Experimentally, TaRh (phase not stated) has a band gap of 0 eV (a metal, no gap). At the HSEsol level, intermetallic TaRh (P4/nmm) shows a calculated E_gap of 0.00 eV.
According to HSE06, Al2Ga3InAs2Sb4 (P1) (P1 ordering, 50% unlike pairs) has a calculated E_gap of 0.99 eV.
At the OFR2 level, oxygen (Cmme) shows a calculated E_gap of 0.97 eV.
Experimentally, Si0.5Ge0.5 (alloy, amorphous) has an optical gap of 1.43 eV (film, hydrogenated a-Si,Ge:H, about 50 at.% Ge, magnetron sputtered, Tauc plot). According to HSE06, SiGe (Cm) has a calculated E_gap of 0.87 eV.
According to evGW@r2SCAN, Mg2CdZnO4 (magnesium cadmium zinc oxide) (P3m1) (+2.4% (0001) biaxial strain, out-of-plane dimension fixed) has a calculated E_gap of 2.89 eV.
According to HSE06, PdNiPtSi2 (Pmc21) (-1.2% biaxial strain in the (100) plane) has a calculated E_gap of 0.00 eV.
At the AM05 level, LaCuN3 (lanthanum copper nitride) (R-3m) shows a calculated E_gap of 0.00 eV.
At the r2SCAN level, CoNi2Ge (cobalt nickel germanide) (P4/mmm) (constrained to the CoNi2Sn lattice) shows a calculated E_gap of 0.00 eV.
At the v2-sregTM level, GaAlNBi (Pmn21) shows a calculated E_gap of 0.00 eV.
According to PBEsol+DMFT, Cu2Co2In3Sn (Pmm2) has a calculated E_gap of 0.00 eV.
At the r2SCAN level, TlLiHgTe2 (thallium lithium mercury telluride) (I-4m2) shows a calculated E_gap of 0.99 eV.
According to HSE06+D3(BJ), C4H4I2ZnN2 (Imma) (external pressure of 1.5 GPa) has a calculated E_gap of 2.36 eV.
According to HSE06, TiV2N (titanium vanadium nitride) (P4/nmm) (constrained to the ZrV2N lattice) has a calculated E_gap of 0.00 eV.
According to PBEsol, Sr2CdPBi (P4/mmm) has a calculated E_gap of 0.00 eV.
According to HSE06, MgCdHg2Te4 (magnesium cadmium mercury telluride) (Pmm2) has a calculated E_gap of 1.02 eV.
At the HSEsol level, intermetallic Mn5Fe (Cm) (-1.6% equibiaxial strain in (100)) shows a calculated E_gap of 0.00 eV.
At the HSE06 level, intermetallic NiFe (P4_2/mmc) (initial space group P42/mmc) shows a calculated E_gap of 0.00 eV.
According to DD-RSH-CAM, C6N4 (P21/c) has a calculated E_gap of 4.70 eV.
At the PBEsol level, ScYGe2O7 (C2) shows a calculated E_gap of 4.04 eV.
At the HSE06 level, LiAuF2 (lithium gold fluoride) (R-3m) shows a calculated E_gap of 2.34 eV.
At the r2SCAN level, Al2In3N2As3 (R3m) (-1.2% equibiaxial strain in (0001)) shows a calculated E_gap of 0.00 eV.
In the lab, CuBiW2O8 (P1) shows a band gap of 1.97 eV (powder, band-edge photoluminescence). According to GW (G0W0 from r2SCAN), CuBiW2O8 (copper bismuth tungsten oxide) (P1) has a calculated E_gap of 2.12 eV.
Experiment gives unstrained SiC (15R, R3m) a band gap of 3.0 eV (indirect). According to HSE06, 15R-silicon carbide (ε_[1-100] = +0.8%, uniaxial) has a calculated E_gap of 2.82 eV.
According to DSH, C7H7ClO4 (P-1) (+1.5% equibiaxial strain in (010)) has a calculated E_gap of 5.72 eV.